DFT results

DFT (PBEsol) run on AgLiClBr in P3m1 finished: ρ_calc = 3.858 g/cm3, mean nearest-neighbour distance = 2.439 Å, lattice constant a = 4.159 Å, c lattice constant = 6.614 Å, mean Li-site bond distance (CN = 4) = 2.476 Å
DFT-LDA run on LaPd5 in P6/mmm finished: ρ_calc = 10.62 g/cm3, mean nearest-neighbour distance = 2.709 Å, lattice constant a = 5.257 Å, c lattice constant = 4.383 Å, mean La-site bond distance (CN = 18) = 3.293 Å; vs observed: a = 5.3, c = 4.431 Å (diffraction)